First-principles data

Calculations on Pb6Zn4Se2TeS7 [Pm] with B3LYP yield a calculated smallest direct gap of 1.812 eV.
With revPBE0, we obtain for the rubidium yttrium indium bromide RbYIn2Br6 [No. 146] (+0.8% biaxial strain in the (10-10) plane) a calculated smallest direct gap of 4.974 eV.
Calculations on CuBSSe [No. 9] with M05-2X yield a calculated smallest direct gap of 4.829 eV.
Calculations on C5H4N2O3S2 [P-1] (-3.6% biaxial strain in the (001) plane) with rVV10 yield a calculated smallest direct gap of 2.134 eV.
Calculations on ZnPb2STe2 [No. 139] with hybrid DFT (HSE06) yield a calculated smallest direct gap of 1.603 eV.
With DFT (PBEsol), we obtain for the barium lanthanum niobium oxide Ba2LaNbO6 [No. 12] (+1.5% uniaxial strain along [010]) a calculated smallest direct gap of 3.247 eV.
Calculations on the zirconium titanium selenide Zr2TiSe6 [No. 162] with SCAN+rVV10 yield a calculated smallest direct gap of 0.858 eV.
Calculations on ScAlO3 perovskite [Pnma] with SCAN yield a calculated smallest direct gap of 5.353 eV.
Calculations on the titanium tungsten oxide TiWO5 [No. 8] with hybrid DFT (HSE06) yield a calculated smallest direct gap of 2.929 eV.
Calculations on ordered Cd0.25Zn0.5Hg0.25Te [No. 82] with TASK yield a calculated smallest direct gap of 1.525 eV.
With HSE06@PBE, we obtain for a two-dimensional structure of ordered As2S1.5Te1.5 (-1.5% biaxial strain in its plane) a calculated smallest direct gap of 1.582 eV.
With DFT-LDA, we obtain for the cadmium hafnium nitride CdHfN2 [No. 156] (on the lattice of ZnHfN2) a calculated smallest direct gap of 1.937 eV.
Calculations on caesium hexachloroniobate(V) [No. 166] with hybrid DFT (HSE06) yield a calculated smallest direct gap of 3.429 eV.
With DFT (r2SCAN), we obtain for Ag2Mo2O7 [P-1] (+2% biaxial strain in the (100) plane, other dimensions held) a calculated smallest direct gap of 1.966 eV. Experimentally, unstrained Ag2Mo2O7 (P-1) has a smallest direct gap of 2.71 eV (diffuse reflectance).
With hybrid DFT (HSE06), we obtain for α-cesium lead tribromide a calculated smallest direct gap of 2.311 eV, a hole mass (harmonic mean over directions) of 0.171 m_e, a shear modulus (Hill average) of 8.59 GPa, a Young's modulus (Hill average) of 22.51 GPa, an elastic constant C11 of 45.71 GPa and an elastic constant C12 of 6.74 GPa. When CsPbBr3 (Pnma) is measured, the hole mass is 0.26 m_e (angle-resolved photoelectron spectroscopy) and the Young's modulus is 15.8 GPa.
Calculations on the lithium magnesium iodide Li2MgI4 [No. 65] with DFT (PBEsol) yield a calculated smallest direct gap of 3.465 eV.